## Ge4SeS3 (Pm)
r2SCAN+rVV10 results
remark: doubtful
CBM effective mass: 0.30 m0

## In5P2As3 (I-4m2)
PET-OMat-S (machine-learned potential) results
bulk elastic modulus: 52 GPa

## Cl6InLi2Na (R3, no. 146)
GGA-PBEsol results
lowest optical phonon frequency at Γ (imaginary shown as negative): 88.49 cm⁻¹

## AlAsPTl (Cc, no. 9)
PET-OMat-S (machine-learned potential) results
bulk elastic modulus: 57 GPa

## Cd2Mg2Se3Te (Pm, no. 6)
r²SCAN results
lowest optical phonon frequency at Γ (imaginary shown as negative): 31.74 cm⁻¹
ε_∞ (isotropic average): 5.444
polarization-averaged long-wavelength refractive index: 2.333

## Ge2HfSi2Ti (C2, no. 5)
OFR2 results
calculated E_g: 0.0 eV

## NiCo2Si3 (P4/mmm), on the lattice of RuCo2Si3
DFT-LDA results
density of states within about 0.2 eV of the Fermi energy: 0.664 states/eV per atom

## Pt5Rh (P4/mmm, no. 123)
HSE results
calculated E_g: 0.0 eV

## AgCuAl (Ama2)
r²SCAN results
ρ(300 K): 6 micro-ohm cm

## Co2Si2V (I4/mmm, no. 139)
RPA@r2SCAN results
heat of formation: -0.2 eV atom⁻¹

## Hf2OS (P6_3/mmc, no. 194), with the lattice vectors of Hf2CS
PBEsol+SOC results
density of states within about 0.2 eV of the Fermi energy: 0.815 states/eV per atom

## Ba2CaZn (Cmm2)
GGA-PBEsol results
remark: doubtful: it relaxed to a cell whose proportions differ from the given one's by over 8%
mean atomic volume: 39 Å^3/atom

## Cs3PS3 (R3m, no. 160)
r2SCAN+D3(BJ) results
ε_∞ (isotropic average): 3.685
polarization-averaged long-wavelength refractive index: 1.920
signed birefringence (n_ε − n_ω): -0.078

## Al3Fe2Ru (P4/mmm, no. 123)
GGA-PBEsol results
lowest optical phonon frequency at Γ (imaginary shown as negative): 148.8 cm⁻¹

## Ge3Si5 (R3m)
GGA-PBEsol results
heat of formation: 0.0 eV atom⁻¹

## AlY3 (Pm-3m, no. 221)
GGA-PBEsol results
mean atomic volume: 26 Å^3/atom

## GeHg2Te4 (I-4, no. 82), [001], [100] shear strain component = +2.25%
vdW-DF3-opt1 results
elastic strain energy: 0.939 meV atom⁻¹
tangential stress: 0.418 GPa

## GeO8SrV2 (P-3, no. 147)
r²SCAN results
lowest optical phonon frequency at Γ (imaginary shown as negative): 42.32 cm⁻¹
ε_∞ (isotropic average): 3.692
polarization-averaged long-wavelength refractive index: 1.921
signed birefringence (n_ε − n_ω): -0.066

## Cd2HgS4Zn (P3m1, no. 156)
AM05 results
lowest optical phonon frequency at Γ (imaginary shown as negative): 27.08 cm⁻¹

## AgAu3Li4Se4 (C2/m, no. 12)
r²SCAN results
remark: doubtful: it relaxed to a cell whose proportions differ from the given one's by over 8%
heat of formation: -0.7 eV atom⁻¹

## YOBr (P4/nmm)
GGA-PBEsol results
maximum zone-centre phonon frequency ω_max of the modelled cell: 613.1 cm⁻¹

## Mg3Zn2Se2Te3 (R3m)
HSE results
calculated direct gap E_g,dir: 1.884 eV

## CaMnP2Rh (I-4m2, no. 119), uniaxial strain ∥ [100]: +1%
HSE results
lowest optical phonon frequency at Γ (imaginary shown as negative): 178.4 cm⁻¹

## BrTeY (Pmmn, no. 59), -1% (001) biaxial strain
rVV10 results
lowest optical phonon frequency at Γ (imaginary shown as negative): 45.06 cm⁻¹

## HfCu2Al (P63/mmc)
GGA-PBEsol results
remark: without LO-TO splitting
maximum zone-center phonon frequency (no LO-TO splitting): 335 cm⁻¹

## FeAl (Imma), +1% biaxial strain in the (001) plane
HSE results
remark: doubtful: it relaxed to a cell whose proportions differ from the given one's by over 8%
calculated E_g: 0.0 eV
expt.: unstrained FeAl (Pm-3m): band gap 0 eV (metallic, no gap)

## S5Sn4Sr2Te (C2, no. 5)
r²SCAN results
remark: doubtful
polarization-averaged long-wavelength refractive index: 3.246

## Al3As2P (Imm2, no. 44), at 4 GPa
GGA-PBEsol results
mean atomic volume: 21 Å^3/atom

## Al9Pt2Sr (P6/mmm, no. 191)
MACE-MPA-0 (machine-learned potential) results
mean atomic volume: 19 Å^3/atom

## InSn (P4/mmm, no. 123)
r²SCAN results
unit cell dimension a: 3.193 Å
lattice constant c: 5.306 Å
ρ: 7.167 g/cm^3
nearest-neighbor distance averaged over all atoms: 3.193 Å

## HfP2Pd2 (P-3m1, no. 164)
GGA-PBEsol results
basal-plane resistivity scaling figure of merit (ρ_0λ): 9.077 10⁻¹⁶ Ω m²
c-axis resistivity scaling figure of merit (ρ_0λ): 8.211 10⁻¹⁶ Ω m²
Poisson's ratio (Voigt–Reuss–Hill average): 0.347
polycrystalline P-wave velocity: 5.072 km/s
aggregate shear-wave velocity V_S: 2.457 km/s
θ_D from the mean sound velocity: 326.3 K

## Cs2PdTe2 (Immm, no. 71)
r²SCAN results
calculated E_g: 1.0 eV